Computed values

Ni2TbO4 [Cmcm] by PBE+U => formation energy from the elements -2.09 eV per atom
NaInH4 [R-3m] by PBEsol+D3(BJ) => formation energy from the elements 0.17 eV per atom
MnCoAgGe [F-43m] by AM05 => formation energy from the elements 0.20 eV per atom
Ge2SbAsS5 [P3m1] by rev-vdW-DF2 => formation energy from the elements -0.31 eV per atom
tungsten disilicide (WSi2) [Fm-3m] by GGA-PBEsol => formation energy from the elements 0.48 eV per atom; vs experiment: WSi2 (tetragonal, I4/mmm): formation enthalpy = -92.9 kJ/mol
lead scandium niobate (Pb2ScNbO6) [P4/mmm] by vdW-DF-cx (remark: doubtful: it includes the strain energy of another functional's geometry) => formation energy from the elements -2.51 eV per atom
PbSb4Te7 [P-3m1] by LDA => formation energy from the elements -0.16 eV per atom
MoSeTe [P-6m2] by PBE+D3(BJ) => formation energy from the elements -0.46 eV per atom
AlGaMn6 [Cmmm] by GGA-PBEsol => formation energy from the elements -0.10 eV per atom
GaSc2 [P6_3/mmc] by GGA-PBEsol => formation energy from the elements -0.52 eV per atom
ZrTiO4 [R-3m] by PW91 => formation energy from the elements -3.27 eV per atom; vs experiment: ZrTiO4 (orthorhombic alpha-PbO2 type, disordered, Pbcn): formation enthalpy = -2015 kJ/mol, or -3.481 eV/atom (powder, 298 K, oxide-melt solution calorimetry with tabulated oxide enthalpies)
Nb4CN3 [Cm] by BLYP (remark: doubtful: it includes the strain energy of another functional's geometry) => formation energy from the elements -0.99 eV per atom
CrZn3As2Cl2 [Cmm2] by MACE-MPA-0 (machine-learned potential) => formation energy from the elements -0.38 eV per atom
wurtzite gallium phosphide by GGA-PBE => formation energy from the elements -0.41 eV per atom; vs experiment: GaP (zincblende, F-43m): formation enthalpy = -100.4 kJ/mol (298.15 K)
CuAl [R-3m] by PET-OMAD-S (machine-learned potential) => formation energy from the elements -0.14 eV per atom; vs experiment: CuAl (C2/m): formation enthalpy = -0.212 eV/atom (298 K)
Sn3CGe2 [Cm] by GGA-PBE (remark: doubtful: it includes the strain energy of another functional's geometry) => formation energy from the elements 0.49 eV per atom
SnPbLi2 [P4/mmm] by GGA-PBE => formation energy from the elements -0.31 eV per atom
Nb4BCTe2 [P-3m1] by GGA-PBE => formation energy from the elements -0.45 eV per atom
Sn2TiS3Se3 [P3m1] by LAK (remark: doubtful: it includes the strain energy of another functional's geometry) => formation energy from the elements -0.69 eV per atom
AlRhIr [P3m1] by GGA-PBEsol => formation energy from the elements -0.46 eV per atom
NaCl-type cadmium telluride by PET-OMat-S (machine-learned potential) => formation energy from the elements -0.29 eV per atom; vs experiment: CdTe (zincblende, F-43m): formation enthalpy = -22.1 kcal/mol, or -0.479 eV/atom
NbHfGe4 [F222] by GGA-PBE => formation energy from the elements -0.39 eV per atom
TaTi [Pm-3m] by r²SCAN (remark: doubtful: it includes the strain energy of another functional's geometry) => formation energy from the elements 0.14 eV per atom
B4NSb3 [Pmm2] by PBE+D3 (remark: doubtful: it includes the strain energy of another functional's geometry) => formation energy from the elements 0.53 eV per atom